DFT results

Crystal  Symmetry  Case  measured  Theory  Remark  Result
RbCd₄As₃  No. 166  biaxially strained by +1% in the (0001) plane  -  PET-OMat-S (machine-learned potential)  -  strain energy per atom 1.327 meV per atom; avg. in-plane stress (+ = tension) 0.746 GPa
Rb2TaNbO6  P4/mmm  -  -  r²SCAN  -  elastic stiffness coefficient c33 416.3 GPa; elastic stiffness coefficient c44 115.3 GPa; Poisson's ratio (Hill) 0.226; polycrystalline longitudinal elastic wave velocity vl 7.413 km/s; aggregate shear-wave velocity VS 4.412 km/s; Debye temperature from elastic constants 616.1 K
WReSe₄  No. 187  -  -  rev-vdW-DF2  -  DOS within ~0.2 eV of EF 0.581 states/eV per atom; near-EF spin polarization 12.69 %; largest single-site spin moment (m_max) 0.362 Bohr magnetons
ordered WS₀.₂₅Se₁.₇₅  No. 156  biaxially strained by -2% in the (0001) plane  -  GFN1-xTB (tight binding)  -  strain energy per atom 9.880 meV per atom; avg. in-plane stress (+ = tension) -4.437 GPa
ordered In₀.₅Al₀.₅N  No. 166  fixed ScAlN₂ cell  -  GGA-PBEsol  -  K0 284 GPa
BaPd₂PAs  No. 123  biaxially strained by +2% in the (001) plane  -  LDA  doubtful  DOS within ~0.2 eV of EF 0.366 states/eV per atom
TaSe2  -  sheet  -  GGA-PBE  -  work function φ 5.39 eV
TaNbO5  I4mm  -  -  PW91  -  calculated minimum vertical band gap 1.200 eV
Hf2Zr3O10  R-3m  at 5 GPa  -  GGA-PBE  -  mh* (harmonic average over directions) 0.726 m_e
wurtzite MgO  P63mc  -1.5% biaxial strain in the (11-20) plane  unstrained MgO (rocksalt, Fm-3m): highest zone-centre phonon = 396.5 cm⁻¹ (single crystal, 295 K, infrared reflectance)  vdW-DF  without LO-TO splitting  maximum zone-center phonon frequency (no LO-TO splitting) 519 cm⁻¹
HfNi2Si2  I4/mmm  -1.2% biaxial strain in the (001) plane  -  GGA-PBE  -  strain perpendicular to the (001) plane 1.277 %
FeNi₃B₄  No. 8  -  -  GGA-PBEsol  -  DOS within ~0.2 eV of EF 0.387 states/eV per atom; near-EF spin polarization 19.65 %; largest single-site spin moment (m_max) 0.434 Bohr magnetons
Au₁₀CdSn  No. 5  biaxially strained by +1.5% in the (001) plane  -  GGA-PBEsol  -  volume 18.0 Å³/atom
LiMnRhO₄  No. 74  -  -  GGA-PBEsol  -  effective mass of electrons 1.22 m_e
ordered Hf₀.₅Ti₀.₅O₂  No. 125  -  -  r²SCAN  doubtful  effective mass of electrons 3.42 m_e
ordered Hf₀.₅Ti₀.₅N  No. 12  C2/m-ordered  -  LDA  doubtful: it includes the strain energy of another functional's geometry  formation enthalpy -2.10 eV per atom
wurtzite indium phosphide  No. 186  -  InP (F-43m): volume = 25.27 Å³/atom (diffraction)  r2SCAN+D4  -  volume 25.5 Å³/atom
InAlPAs  No. 160  biaxially strained by +1% in the (0001) plane  -  GGA-PBEsol  -  strain energy per atom 2.107 meV per atom; avg. in-plane stress (+ = tension) 1.385 GPa
Ga₂BiCl  No. 187  fixed Ga₂SbCl cell  -  vdW-DF-C09  -  DOS within ~0.2 eV of EF 0.304 states/eV per atom
Sn₂CO₂  -  nanosheet, strained +6% along both in-plane axes  -  GGA-PBEsol  doubtful  strain energy per atom 51.12 meV per atom
Cd3Zn2S3Se2  R3m  -  -  LDA  -  mh* (harmonic average over directions) 0.246 m_e
YScInN₃  No. 12  at 16 gigapascals  -  GGA-PBEsol  -  volume 11.8 Å³/atom
orthorhombic bismuth trifluoride  -  -  -  GGA-PBEsol  doubtful  average nearest-neighbour interatomic distance 2.358 Å; smallest separation between any bismuth atom and another atom 2.352 Å
Mg₄GeSiO₈  No. 156  +1.6% strain applied along the [0001] axis  -  r²SCAN  doubtful: the differences between the cells may be largely numerical noise or rounding  effective mass of electrons 0.43 m_e